First-principles data

PET-MAD-S 1.6 (machine-learned potential) run on Ba2NbSnO6 (No. 123) finished: average volume per atom = 14 Å^3/atom
PET-OMat-S (machine-learned potential) run on LaCeH6 (R-3m), -3.6% biaxial strain in the (11-20) plane finished: average volume per atom = 10 Å^3/atom
DFT-PBE run on TiWO5 (No. 38), +1.5% (100) biaxial strain finished: average volume per atom = 14 Å^3/atom
DFT-PBEsol run on KCuMoN2 (No. 115) finished: average volume per atom = 16 Å^3/atom
PW91 run on Be4AgZn (F-43m) finished: average volume per atom = 10 Å^3/atom
MACE-MPA-0 (machine-learned potential) run on Ge2HfSiO6 (I4mm), at 6 GPa finished: average volume per atom = 11 Å^3/atom
r2SCAN+D3(BJ)-ATM run on TaNb3P4 (No. 5), +3% (001) biaxial strain finished: average volume per atom = 17 Å^3/atom
SevenNet-l3i5 (machine-learned potential) run on MgCoO2 (No. 166) finished: average volume per atom = 10 Å^3/atom
DFT-PBEsol run on cobalt disilicide (No. 191) finished: average volume per atom = 12 Å^3/atom; vs experimental value: CoSi2 (Fm-3m): volume = 12.87 Å³/atom (diffraction)
DFT-PBE run on TiGeSi (No. 43), under 1.5 GPa finished: average volume per atom = 15 Å^3/atom
CHGNet 0.3.0 (machine-learned potential) run on CsCl-type LaZn (No. 221) finished: average volume per atom = 27 Å^3/atom; vs experimental value: volume = 26.37 Å³/atom (diffraction)
DFT-r2SCAN run on K2MgH4 (I4/mmm), +3.6% biaxial strain in the (001) plane finished: average volume per atom = 16 Å^3/atom; vs experimental value: unstrained K2MgH4 (I4/mmm): volume = 15.82 Å³/atom (diffraction)
DFT-PBEsol run on Na2FCl (P4/mmm) finished: average volume per atom = 18 Å^3/atom
GFN1-xTB (tight binding) run on W3SnSSe7 (No. 156), -1.6% (0001) biaxial strain (remark: doubtful: it relaxed to a cell whose proportions differ from the given one's by over 8%) finished: average volume per atom = 19 Å^3/atom
r2SCAN+D3(BJ) run on zinc-blende ZnS (F-43m) finished: average volume per atom = 19 Å^3/atom; vs experimental value: volume = 19.78 Å³/atom (diffraction)
GFN1-xTB (tight binding) run on boron phosphide (No. 187) finished: average volume per atom = 16 Å^3/atom; vs experimental value: BP (F-43m): volume = 11.68 Å³/atom (diffraction)
DFT-PBE run on B1 lead sulfide finished: average volume per atom = 27 Å^3/atom; vs experimental value: volume = 25.98 Å³/atom (200 K, diffraction)
DFT (LDA) run on orthorhombic Cu2GeSe3 (Imm2), -0.5% biaxial strain in the (001) plane finished: average volume per atom = 21 Å^3/atom; vs experimental value: unstrained Cu2GeSe3 (Cc): volume = 21.48 Å³/atom (293 K, diffraction)
MACE-MPA-0 (machine-learned potential) run on Pb2LaNbO6 (No. 25), -3% [001] uniaxial strain finished: average volume per atom = 18 Å^3/atom
DFT-PBE run on CaTi4Se8 (No. 166) finished: average volume per atom = 24 Å^3/atom
DFT-PBE run on CdZn2S3 (No. 119), +1% (001) biaxial strain finished: average volume per atom = 22 Å^3/atom
GFN1-xTB (tight binding) run on 3R-tungsten disulfide (No. 160), +2% [0001] uniaxial strain finished: average volume per atom = 17 Å^3/atom; vs experimental value: unstrained WS2 (R3m): volume = 17.74 Å³/atom (diffraction)
DFT-PBEsol run on orthorhombic lanthanum tantalate finished: average volume per atom = 13 Å^3/atom; vs experimental value: volume = 13.72 Å³/atom (diffraction)
GFN1-xTB (tight binding) run on Sn5Ge2Si5 (No. 25) finished: average volume per atom = 26 Å^3/atom